DFT results

Within PET-OMat-S (machine-learned potential), MgSnN$_2$ [P3m1, #156] (same cell size and shape as MgGeN$_2$) is found to have an elastic constant C44 of 33.53 GPa, a Poisson's ratio (Hill average) of 0.393, a longitudinal speed of sound in a polycrystal of 7.032 km/s, a transverse speed of sound in a polycrystal of 2.959 km/s and an elastic Debye temperature of 431.1 K.

Within RPBE, TiGe [F-43m, #216] (remark: doubtful: the cell is unstable against strain in DFT) is found to have an elastic constant C44 of -4.89 GPa.

Within PET-OMAD-S (machine-learned potential), TaNb$_2$C$_3$ [I4/mmm, #139] is found to have an elastic constant C44 of 111.5 GPa, a Poisson's ratio (Hill average) of 0.282, a longitudinal speed of sound in a polycrystal of 6.901 km/s, a transverse speed of sound in a polycrystal of 3.804 km/s and an elastic Debye temperature of 567.5 K.

K$_2$Ba$_3$Sr$_3$ [R3m, #160] was studied in SevenNet-0 (machine-learned potential), where its elastic constant C44 equals 4.66 GPa.

Experiment gives VC (Fm-3m) a Poisson's ratio of 0.22 (298 K). cubic VC was studied in GGA-PBEsol, where its elastic constant C44 equals 198.4 GPa, its Poisson's ratio (Hill average) equals 0.219, its longitudinal speed of sound in a polycrystal equals 10.33 km/s, its transverse speed of sound in a polycrystal equals 6.197 km/s and its elastic Debye temperature equals 990.0 K.

InGa$_2$AlO$_6$ [R3, #146] was studied in MACE-MPA-0 (machine-learned potential), where its elastic constant C44 equals 73.69 GPa, its Poisson's ratio (Hill average) equals 0.300, its longitudinal speed of sound in a polycrystal equals 7.002 km/s, its transverse speed of sound in a polycrystal equals 3.746 km/s and its elastic Debye temperature equals 571.6 K.

Within SevenNet-l3i5 (machine-learned potential), YSc$_2$InN$_4$ [I4/mmm, #139] is found to have an elastic constant C44 of 105.4 GPa, a Poisson's ratio (Hill average) of 0.263, a longitudinal speed of sound in a polycrystal of 7.377 km/s, a transverse speed of sound in a polycrystal of 4.186 km/s and an elastic Debye temperature of 591.8 K.

Within PET-OMat-S (machine-learned potential), PdIrSi [P-62m, #189] is found to have an elastic constant C44 of 89.33 GPa, a Poisson's ratio (Hill average) of 0.392, a longitudinal speed of sound in a polycrystal of 4.702 km/s, a transverse speed of sound in a polycrystal of 1.981 km/s and an elastic Debye temperature of 273.8 K.

Within PET-OMat-S (machine-learned potential), Ti$_4$Co$_7$Ge$_3$Si$_3$ [R3m, #160] is found to have an elastic constant C44 of 100.4 GPa, a Poisson's ratio (Hill average) of 0.249, a longitudinal speed of sound in a polycrystal of 6.795 km/s, a transverse speed of sound in a polycrystal of 3.928 km/s and an elastic Debye temperature of 555.2 K.

Within MACE-MPA-0 (machine-learned potential), CrFeAs$_2$ [P-3m1, #164] (remark: doubtful: it relaxed to a cell whose proportions differ from the given one's by over 8%) is found to have an elastic constant C44 of 119.6 GPa, a Poisson's ratio (Hill average) of 0.278, a longitudinal speed of sound in a polycrystal of 4.610 km/s, a transverse speed of sound in a polycrystal of 2.556 km/s and an elastic Debye temperature of 343.2 K.

La$_2$FeAlO$_6$ [P4/mmm, #123] was studied in PET-OMat-S (machine-learned potential), where its elastic constant C44 equals 115.0 GPa.

As measured, AlN (P63mc) has a C44 of 118 GPa, a Poisson's ratio of 0.24 (ceramic), a Knoop hardness of 1200 kgf/mm² (wurtzite, 300 K), a longitudinal speed of sound of 10.92 km/s (single crystal, average of measured single-crystal elastic constants), a transverse speed of sound of 6.4 km/s (from the single-crystal elastic constants) and a Debye temperature of 1150 K (wurtzite). wurtzite AlN [P63mc] was studied in PET-MAD-S 1.6 (machine-learned potential), where its elastic constant C44 equals 117.7 GPa, its Poisson's ratio (Hill average) equals 0.231, its Vickers hardness (empirical estimate) equals 19.10 GPa, its longitudinal speed of sound in a polycrystal equals 10.51 km/s, its transverse speed of sound in a polycrystal equals 6.219 km/s and its elastic Debye temperature equals 939.5 K.

Within SevenNet-0 (machine-learned potential), Na$_2$ClBr [R-3m, #166] is found to have an elastic constant C44 of 13.38 GPa, a Poisson's ratio (Hill average) of 0.264, a longitudinal speed of sound in a polycrystal of 3.740 km/s, a transverse speed of sound in a polycrystal of 2.117 km/s and an elastic Debye temperature of 239.0 K.

Within GGA-PBE, KSn2AsBr2 [P-6m2] is found to have an elastic constant C44 of 15.25 GPa, a Poisson's ratio (Hill average) of 0.307, a longitudinal speed of sound in a polycrystal of 3.150 km/s, a transverse speed of sound in a polycrystal of 1.661 km/s and an elastic Debye temperature of 173.8 K.

Within MACE-MPA-0+D3(BJ) (machine-learned potential), Ga$_4$P$_2$AsSb [P-42m, #111] is found to have an elastic constant C44 of 50.90 GPa, a Poisson's ratio (Hill average) of 0.279, a Vickers hardness (empirical estimate) of 5.791 GPa, a longitudinal speed of sound in a polycrystal of 5.053 km/s, a transverse speed of sound in a polycrystal of 2.797 km/s and an elastic Debye temperature of 327.4 K.

Within MACE-MPA-0 (machine-learned potential), Mg$_2$BeZnTe$_4$ [R3m, #160] is found to have an elastic constant C44 of 14.28 GPa, a Poisson's ratio (Hill average) of 0.330, a longitudinal speed of sound in a polycrystal of 4.000 km/s, a transverse speed of sound in a polycrystal of 2.017 km/s and an elastic Debye temperature of 216.0 K.

CdZn$_4$S$_5$ [I-4m2, #119] was studied in Stillinger-Weber (force field), where its elastic constant C44 equals 25.27 GPa, its Poisson's ratio (Hill average) equals 0.344, its longitudinal speed of sound in a polycrystal equals 5.067 km/s, its transverse speed of sound in a polycrystal equals 2.472 km/s and its elastic Debye temperature equals 301.0 K.

In$_3$AlGa$_2$As$_6$ [P31m, #157] was studied in PET-OMat-S (machine-learned potential), where its elastic constant C44 equals 25.58 GPa, its Poisson's ratio (Hill average) equals 0.259, its Vickers hardness (empirical estimate) equals 4.458 GPa, its longitudinal speed of sound in a polycrystal equals 4.268 km/s, its transverse speed of sound in a polycrystal equals 2.433 km/s and its elastic Debye temperature equals 269.5 K.

Within PET-MAD-S 1.6 (machine-learned potential), MoTiN$_2$ [P-6m2, #187] is found to have an elastic constant C44 of 169.0 GPa, a Poisson's ratio (Hill average) of 0.208, a longitudinal speed of sound in a polycrystal of 7.918 km/s, a transverse speed of sound in a polycrystal of 4.809 km/s and an elastic Debye temperature of 744.0 K.

Within PET-OMAD-S (machine-learned potential), K$_2$PdC$_2$ [P-3m1, #164] (same cell size and shape as Rb$_2$PdC$_2$) is found to have an elastic constant C44 of 3.59 GPa and a Poisson's ratio (Hill average) of 0.288.

MoGeHf [I4mm, #107] was studied in MACE-MPA-0 (machine-learned potential), where its elastic constant C44 equals 71.30 GPa, its Poisson's ratio (Hill average) equals 0.326, its longitudinal speed of sound in a polycrystal equals 4.933 km/s, its transverse speed of sound in a polycrystal equals 2.507 km/s and its elastic Debye temperature equals 322.4 K.

TlAlPAs [R3m] was studied in PET-OMat-S (machine-learned potential), where its elastic constant C44 equals 26.12 GPa, its Poisson's ratio (Hill average) equals 0.277, its longitudinal speed of sound in a polycrystal equals 4.186 km/s, its transverse speed of sound in a polycrystal equals 2.324 km/s and its elastic Debye temperature equals 260.6 K.

VTa$_2$C$_3$ [P-3m1, #164] was studied in MACE-MPA-0 (machine-learned potential), where its elastic constant C44 equals 224.3 GPa, its Poisson's ratio (Hill average) equals 0.251, its longitudinal speed of sound in a polycrystal equals 7.109 km/s, its transverse speed of sound in a polycrystal equals 4.101 km/s and its elastic Debye temperature equals 619.1 K.

Within PET-MAD-S 1.6+D3(BJ) (machine-learned potential), Ga$_4$TeSe$_2$S [P3m1, #156] is found to have an elastic constant C44 of 10.06 GPa and a Poisson's ratio (Hill average) of 0.247.

Cu$_2$GeO$_4$ [I-42m, #121] was studied in SevenNet-l3i5 (machine-learned potential) (remark: doubtful: it relaxed to a cell whose proportions differ from the given one's by over 8%), where its elastic constant C44 equals 24.16 GPa, its Poisson's ratio (Hill average) equals 0.350, its longitudinal speed of sound in a polycrystal equals 4.894 km/s, its transverse speed of sound in a polycrystal equals 2.351 km/s and its elastic Debye temperature equals 339.4 K.

Within rev-vdW-DF2, TaAsF [P3m1] is found to have an elastic constant C44 of -9.02 GPa.

ReCu [P4/mmm, #123] was studied in PET-OMAD-S (machine-learned potential), where its elastic constant C44 equals 123.4 GPa, its Poisson's ratio (Hill average) equals 0.388, its longitudinal speed of sound in a polycrystal equals 4.638 km/s, its transverse speed of sound in a polycrystal equals 1.988 km/s and its elastic Debye temperature equals 283.6 K.

Within MACE-MPA-0 (machine-learned potential), Ta$_3$Mn$_3$Sn$_2$ [P-6m2, #187] is found to have an elastic constant C44 of 26.11 GPa, a Poisson's ratio (Hill average) of 0.357, a longitudinal speed of sound in a polycrystal of 3.660 km/s, a transverse speed of sound in a polycrystal of 1.726 km/s and an elastic Debye temperature of 223.8 K.

Within PET-OMAD-S (machine-learned potential), Sn$_2$Si$_3$CGe$_4$ [R3m, #160] is found to have an elastic constant C44 of 37.42 GPa, a Poisson's ratio (Hill average) of 0.267, a Vickers hardness (empirical estimate) of 6.221 GPa, a longitudinal speed of sound in a polycrystal of 5.175 km/s, a transverse speed of sound in a polycrystal of 2.917 km/s and an elastic Debye temperature of 347.9 K.

When Ag (Fm-3m) is measured, the C44 is 46.1 GPa (single crystal). Ag [Fm-3m] was studied in GGA-PBE, where its elastic constant C44 equals 42.12 GPa.

CdZnSe2 [P3m1] was studied in Stillinger-Weber (force field), where its elastic constant C44 equals 24.35 GPa.

Within MACE-MPA-0 (machine-learned potential), Ag$_3$Au$_3$Sn$_2$ [P-6m2, #187] is found to have an elastic constant C44 of 14.68 GPa, a Poisson's ratio (Hill average) of 0.425, a longitudinal speed of sound in a polycrystal of 2.721 km/s, a transverse speed of sound in a polycrystal of 0.984 km/s and an elastic Debye temperature of 123.4 K.